| formula | symmetry | system | functional | calculated smallest direct gap [eV] | experiment |
|---|---|---|---|---|---|
| HfSnO4 | Cmmm | uniaxially strained by +2% along [010] | PBE0@PBE | 4.852 | - |
| In3ScN4 | P3m1 | - | DFT-r2SCAN | 0.882 | - |
| RbHClF | Ima2 | cell parameters taken from CsHClF | DFT-HSE06 | 6.207 | - |
| BaZrO3 | Pm-3m | on the lattice of BaTiO3 | DFT-PBE | 3.468 | unstrained BaZrO3 (cubic perovskite, Pm-3m): smallest direct gap = 4.89 eV (UV-visible transmittance) |